DFT results

- cubic ZrC: PBE volume 13 Å³ per atom; vs lab value: volume = 12.98 Å³/atom (298 K, diffraction)
- ordered W0.5Mo0.5S0.25Se1.75 in No. 156, (0001) in-plane biaxial strain of -2.4%: GFN1-xTB (tight binding) electron effective mass 0.99 electron masses
- ordered W0.25Mo0.75S0.75Te1.25 in No. 6: PBE (remark: doubtful: it includes the strain energy of another functional's geometry) formation energy -0.4 eV per atom
- Mg2CdBeS4 in No. 8: PBEsol transverse speed of sound in a polycrystal 2.705 km/s, elastic Debye temperature 329.6 K
- Zn3SeTe2 in P3m1: PET-MAD-S 1.6 (machine-learned potential) formation energy -0.7 eV per atom
- NbWS2Se2 in No. 187: GFN1-xTB (tight binding) lowest optical phonon at the zone centre (negative if imaginary) 14.74 cm⁻¹
- CoNiPI in No. 156, in the CoNiPBr lattice: revPBE density of states within about 0.2 eV of the Fermi level 0.710 states/eV per atom, mean Fermi velocity 2.858 10⁵ m/s, spin polarisation near the Fermi level -13.84 %, largest spin moment on one atom 1.722 μB
- wurtzite GaP in P63mc, +1.5% biaxial strain in the (0001) plane: PET-OMat-S (machine-learned potential) volume 21 Å³ per atom; vs lab value: unstrained GaP (F-43m): volume = 20.24 Å³/atom (diffraction)
- NbVO4 in Cmmm: r²SCAN longest distance from Nb to its first shell of neighbours 2.012 Å
- TiSiC2 in No. 156: PBEsol bulk modulus 180 GPa
- AgIn in P-6m2, +1.5% biaxial strain in the (0001) plane: PBE volume 22 Å³ per atom
- V2O3 in No. 166, (0001) in-plane biaxial strain of +1.6%: PET-MAD-S 1.6 (machine-learned potential) energy relative to the unstrained cell 9.258 meV/atom, mean in-plane stress, positive in tension 5.259 GPa
- ordered W0.75Mo0.25S1.5Te0.5 in No. 6, (001) in-plane biaxial strain of +0.75%: PBE0@PBE calculated smallest direct gap 2.570 eV
- ordered Hg0.6Zn0.4Se0.2Te0.8 in No. 160: r²SCAN calculated band gap 0.0 eV
- Li2TaAsO6 in No. 148: PBE (remark: without LO-TO splitting) highest zone-center phonon 834 cm⁻¹
- ScVAlAs in No. 6: PET-OMat-S (machine-learned potential) formation energy -0.4 eV per atom
- Hf3ZrO8 in Cmmm, at 5 GPa: optB88-vdW volume 11 Å³ per atom
- ScTlMo2O8 in No. 164, uniaxial strain ∥ [0001]: +2.4%: PBEsol mean transverse strain -0.331 %
- NbSiC2 in R3m: PBE volume 12 Å³ per atom
- ordered ZnSn0.5Ge0.5O3 in No. 146, (0001) in-plane biaxial strain of +1.6%: PBEsol strain normal to the (0001) plane -1.409 %
- ordered Sn0.25Ge0.25Si0.5O2 in No. 12: HSE06@PBE calculated smallest direct gap 4.511 eV
- hexagonal InGaO3, uniaxial strain ∥ [0001]: +1.5%: PBEsol static dielectric constant 13
- TiTaS4 in No. 65: RPBE (remark: doubtful: it includes the strain energy of another functional's geometry) formation energy -0.9 eV per atom
- YSc2In2N5 in R3m, +1.5% uniaxial strain along [11-20], other dimensions held: PBE hole mass (harmonic mean over directions) 0.421 m_e
- ZrVSiGe in No. 25, (001) in-plane biaxial strain of -2.4%: MACE-MPA-0 (machine-learned potential) (remark: doubtful: it relaxed to a cell whose proportions differ from the given one's by over 8%) energy relative to the unstrained cell 9.989 meV/atom, mean in-plane stress, positive in tension -3.690 GPa
- LaAl4 in No. 139: revPBE (remark: without LO-TO splitting) highest zone-center phonon 367 cm⁻¹
- LaSi in No. 63, in the YbSi lattice: PBEsol (remark: without LO-TO splitting) highest zone-center phonon 419 cm⁻¹
- LaBiIn2O6 in R32: PBEsol formation energy -1.9 eV per atom
- ordered Ge0.5Sn0.5O in No. 11: LDA calculated smallest direct gap 1.953 eV
- ordered Si0.5Sn0.25Ge0.25 in No. 157, (0001) in-plane biaxial strain of -3%: PBEsol energy relative to the unstrained cell 24.04 meV/atom, mean in-plane stress, positive in tension -5.475 GPa
- Hf2InC MAX phase, (0001) in-plane biaxial strain of +4.5%: PET-MAD-S 1.6 (machine-learned potential) volume 19 Å³ per atom
- Zr2NbSnTe8 in No. 10: WC volume 30 Å³ per atom